Relaxed structures from a DFT study of Au on Al's site in MgAl2O4 (Fd-3m)

They can include metastable forms and reference structures, such as a clean host or a free molecule. Learned potentials proposed many of the starting structures, and made any amorphous part.

A periodic cell (Al23AuMg12O48, charge -2), relaxed in DD-RSH-CAM:
84
Lattice="-8.0847 -4.0424 4.0424 -4.0424 4.0424 8.0847 -4.0424 8.0847 -4.0424" pbc="T T T"
Al -6.065 8.081 -1.988
Al -3.961 6.136 -1.914
O -5.935 6.191 -1.897
O -3.798 4.302 -1.77
O -9.872 3.99 -0.164
O -6.001 7.965 -0.081
Al -2.017 2.02 -0.009
Al -8.022 4.047 -0.046
O -7.923 5.887 0.036
Al -6.065 6.067 0.011
O -4.179 6.238 -0.022
O -3.926 1.894 0.118
O -6.123 4.157 0.108
Mg -11.179 4.885 0.935
Mg -7.091 1.007 1.013
Mg -7.115 9.077 1.037
O -8.356 7.812 1.739
O -7.926 4.116 1.839
O -3.934 0.108 1.916
O -2.139 1.903 1.916
O -6.185 5.949 1.917
Al -10.099 0.054 2.019
O -10.124 1.998 1.997
Al -4.037 2.018 2.022
Al -6.056 4.051 2.006
O -10.086 6.044 2.024
Al -8.138 6.023 1.991
O -5.937 2.134 2.126
O -4.143 3.926 2.129
O -8.174 -0.135 2.153
O -12.278 3.986 2.251
Mg -5.041 -1.026 3.074
Mg -9.045 3.146 3.07
Mg -5.095 7.1 3.075
O -10.453 7.762 3.745
O -8.33 5.884 3.805
O -8.21 -1.966 3.898
O -4.159 2.142 3.923
O -5.94 3.933 3.919
O -9.943 -0.14 3.96
Al -8.107 0.002 4.007
Al -6.076 2.023 4.031
Al -4.034 4.041 4.031
Al -10.144 5.977 3.974
Au -8.527 8.593 4.004
O -6.254 0.116 4.072
O -7.972 1.951 4.142
Al -12.185 4.046 4.115
O -10.29 4.104 4.198
O -12.093 5.876 4.203
O -5.938 8.332 4.252
O -7.765 10.54 4.323
Mg -11.11 1 5.015
Mg -7.11 5.076 5.011
Mg -11.105 9.088 5.024
O -8.031 0.116 5.858
O -6.192 1.904 5.918
O -3.918 4.156 5.926
O -10.206 5.945 5.939
Al -6.137 -0.122 5.95
Al -8.083 2.017 6.039
O -12.018 4.159 6.013
Al -10.117 4.044 6.072
Al -12.116 6.062 6.064
O -12.208 7.954 6.124
Al -14.117 8.078 6.056
O -9.991 2.13 6.18
O -8.199 3.929 6.18
O -14.04 6.181 6.191
O -5.962 6.175 6.16
Mg -9.037 -1.022 7.076
Mg -5.057 3.06 7.062
Mg -9.057 7.087 7.056
O -12.164 6.22 7.949
O -8.194 2.138 7.959
O -9.986 3.926 7.979
Al -10.101 2.016 8.078
Al -8.082 4.039 8.086
Al -14.062 6.113 8.141
O -10.203 0.109 8.184
O -12.008 1.9 8.189
O -6.188 4.154 8.205
O -10.204 1.905 9.974
Al -12.13 2.018 10.094

A periodic cell (Al23AuMg12O48, charge -3, net moment 1 μB), relaxed in DD-RSH-CAM with forces of up to 0.10 eV/Å left:
84
Lattice="-8.0847 -4.0424 4.0424 -4.0424 4.0424 8.0847 -4.0424 8.0847 -4.0424" pbc="T T T"
Al -3.99 6.157 -1.951
Al -6.073 8.101 -1.954
O -5.94 6.215 -1.874
O -3.806 4.31 -1.783
O -9.798 4.04 -0.199
Al -7.988 4.05 -0.074
Al -2.017 2.014 -0.006
O -7.901 5.876 0.027
Al -6.064 6.075 0.023
O -4.19 6.233 -0.009
O -6.033 7.962 -0.031
O -3.929 1.9 0.123
O -6.101 4.156 0.112
Mg -11.222 4.771 0.901
Mg -7.099 1.008 1.013
Mg -7.147 9.087 1.09
O -8.396 7.758 1.668
O -7.917 4.102 1.826
O -3.939 0.12 1.929
O -2.142 1.924 1.929
O -6.191 5.942 1.933
Al -10.106 0.064 2.02
O -10.12 1.993 2.007
Al -4.034 2.026 2.03
Al -6.053 4.053 2.008
O -10.109 5.985 1.999
Al -8.17 5.989 1.969
O -8.176 -0.141 2.148
O -5.936 2.138 2.123
O -4.139 3.931 2.135
O -12.321 4.029 2.328
Mg -5.036 -1.03 3.101
Mg -9.061 3.171 3.064
Mg -5.098 7.092 3.088
O -10.614 7.699 3.689
O -8.355 5.856 3.789
O -8.218 -1.975 3.895
O -9.956 -0.143 3.945
O -4.165 2.142 3.93
O -5.943 3.939 3.913
Au -8.414 8.586 3.913
Al -8.117 0.001 3.992
Al -6.091 2.026 4.025
Al -4.03 4.035 4.042
Al -10.179 5.97 3.956
O -6.274 0.123 4.058
O -7.991 1.966 4.114
Al -12.21 4.035 4.151
O -10.307 4.096 4.211
O -12.135 5.839 4.249
O -5.904 8.352 4.26
O -7.699 10.833 4.409
Mg -11.108 1 5.013
Mg -7.12 5.07 5.005
Mg -11.017 9.085 4.968
O -8.07 0.138 5.814
O -6.231 1.925 5.882
O -3.918 4.154 5.924
O -10.203 5.941 5.94
Al -6.161 -0.125 5.963
Al -8.093 2.025 6.023
O -12.016 4.146 6.048
Al -10.123 4.049 6.077
Al -12.113 6.064 6.074
O -5.973 6.176 6.147
O -12.166 7.959 6.099
Al -14.088 8.094 6.052
O -9.998 2.137 6.183
O -8.211 3.937 6.179
O -14.034 6.2 6.21
Mg -9.054 7.09 7.042
Mg -8.964 -1.008 7.103
Mg -5.04 2.991 7.105
O -12.152 6.23 7.946
O -8.194 2.144 7.956
O -9.985 3.93 7.986
Al -10.092 2.018 8.082
Al -8.078 4.037 8.092
Al -14.081 6.156 8.149
O -10.193 0.113 8.185
O -12.004 1.896 8.193
O -6.198 4.164 8.212
O -10.202 1.916 9.97
Al -12.135 2.007 10.099

A periodic cell (Al23AuMg12O48, charge -4), relaxed in DD-RSH-CAM:
84
Lattice="-8.0847 -4.0424 4.0424 -4.0424 4.0424 8.0847 -4.0424 8.0847 -4.0424" pbc="T T T"
O -5.947 6.191 -1.927
Al -3.949 6.165 -1.925
O -3.68 4.474 -1.355
O -9.905 3.997 -0.182
Al -8 4.082 -0.129
O -6.08 8.004 -0.118
Al -1.981 1.987 0.028
O -6.099 4.195 0.014
O -7.959 5.92 0.006
Al -6.091 6.08 -0.008
O -4.292 6.336 0.033
O -3.935 1.885 0.099
Mg -7.331 0.97 0.938
Mg -11.137 4.882 1.003
Mg -7.151 9.095 1.055
O -7.899 4.052 1.685
O -8.324 7.822 1.822
O -3.979 0.103 1.891
O -2.177 1.89 1.918
Al -6.077 4.02 1.934
O -6.225 5.92 1.889
Al -2.062 -0.011 2.039
Al -4.089 2.011 1.99
O -10.112 2.15 2.037
Al -8.15 5.975 1.977
O -10.107 6.104 2.034
Al -10.108 8.026 2.032
Al -10.05 0.056 2.085
O -5.979 2.105 2.096
O -4.173 3.914 2.085
O -12.323 3.998 2.231
O -8.077 -0.199 2.304
Mg -5.096 -1.001 3.052
Mg -8.994 3.333 3.147
Mg -5.208 7.11 3.155
O -8.511 5.259 3.634
O -10.287 7.822 3.824
O -4.182 2.141 3.906
O -5.951 3.925 3.904
O -8.154 -2.02 3.996
Al -6.09 2.033 4.034
Al -4.074 4.047 4.012
Al -10.164 5.972 3.981
O -9.849 -0.188 4.054
Al -8.045 -0.034 4.099
Al -12.266 4.075 4.136
O -6.209 0.144 4.152
O -7.961 1.967 4.182
O -10.456 4.048 4.242
O -12.128 5.921 4.178
Au -7.757 7.591 4.309
O -7.817 10.327 4.32
Mg -11.198 0.977 4.829
Mg -7.129 5.155 5
Mg -11.083 9.095 4.983
O -7.991 0.143 5.938
O -3.916 4.121 5.937
O -10.236 5.924 5.903
O -6.164 1.915 5.978
O -12.124 4.195 6.037
Al -12.143 6.083 6.046
Al -8.105 2.035 6.052
Al -10.204 4.02 6.063
O -12.259 8.008 6.051
O -10.043 2.106 6.163
O -8.234 3.927 6.188
O -14.062 6.191 6.196
O -5.864 6.092 6.281
Mg -9.002 7.101 6.95
Mg -9.092 -1.005 7.046
Mg -5.014 3.016 7.127
O -12.084 6.351 7.836
O -8.236 2.142 7.959
O -10.056 3.916 7.967
Al -10.152 2.013 8.054
Al -8.13 4.046 8.066
O -10.25 0.103 8.16
O -12.042 1.885 8.207
O -6.207 4.122 8.224
Al -14.059 6.168 8.194
O -13.43 4.501 8.484
O -10.221 1.888 9.966
Al -10.1 -0.011 10.077
Al -12.112 1.986 10.164

A periodic cell (Al23AuMg12O48, net moment 2 μB), relaxed in DD-RSH-CAM with forces of up to 0.12 eV/Å left:
84
Lattice="-8.0847 -4.0424 4.0424 -4.0424 4.0424 8.0847 -4.0424 8.0847 -4.0424" pbc="T T T"
Al -4.009 6.127 -1.967
O -5.935 6.178 -1.919
O -9.959 3.959 -0.132
O -4.172 6.211 -0.078
O -5.976 7.967 -0.117
Al -2.028 2.027 -0.004
Al -8.061 4.047 -0.035
Al -6.069 6.069 -0.005
O -3.933 1.909 0.112
O -6.163 4.17 0.106
O -7.967 5.926 0.066
Mg -7.081 1.018 1.009
Mg -11.154 5.014 0.974
Mg -7.076 9.112 0.987
O -3.936 0.114 1.903
O -2.147 1.91 1.904
O -10.179 1.962 1.949
O -7.964 4.135 1.863
O -6.204 5.959 1.909
O -8.281 7.897 1.925
Al -2.031 0.004 2.019
Al -4.048 2.026 2.016
Al -6.065 4.048 2.012
Al -8.13 6.01 1.955
Al -10.057 0.05 2.07
O -5.949 2.142 2.128
O -4.16 3.938 2.129
O -10.044 6.133 2.083
O -8.178 -0.107 2.157
O -12.259 3.959 2.169
Mg -5.062 -1.008 3.027
Mg -5.04 7.067 3.022
Mg -9.07 3.081 3.058
O -8.281 5.972 3.847
O -10.203 7.897 3.847
O -8.214 -1.919 3.913
O -4.164 2.143 3.919
O -5.951 3.931 3.924
O -9.971 -0.107 3.95
Al -8.091 0.005 4.037
Al -6.069 2.025 4.035
Al -4.045 4.047 4.034
Al -10.172 6.01 3.998
Au -8.09 8.093 4.038
O -6.211 0.117 4.124
Al -12.162 4.047 4.067
O -7.966 1.929 4.161
O -10.265 4.135 4.164
O -12.061 5.926 4.161
O -5.978 8.282 4.227
O -7.901 10.208 4.227
Mg -11.119 1.018 5.046
Mg -7.07 5.038 5.058
Mg -11.14 9.112 5.052
O -8.004 0.117 5.917
O -3.935 4.164 5.94
O -10.218 5.959 5.924
Al -6.124 -0.04 6.004
O -6.177 1.891 5.951
O -12.022 4.17 5.965
Al -8.092 2.025 6.059
Al -10.115 4.048 6.062
Al -12.133 6.069 6.058
O -10 2.142 6.178
O -8.204 3.931 6.177
O -14.047 6.178 6.192
O -5.962 6.204 6.166
O -12.244 7.967 6.151
O -7.901 8.282 6.15
Mg -9.1 -1.008 7.065
Mg -5.069 3.057 7.059
Mg -9.105 7.067 7.087
O -8.208 2.143 7.964
O -9.999 3.938 7.967
O -12.206 6.211 7.955
Al -10.112 2.026 8.079
Al -8.094 4.047 8.083
Al -14.095 6.127 8.119
O -10.225 0.114 8.192
O -12.015 1.909 8.195
O -6.188 4.164 8.192
O -10.224 1.91 9.98
Al -10.109 0.004 10.097
Al -12.131 2.027 10.1
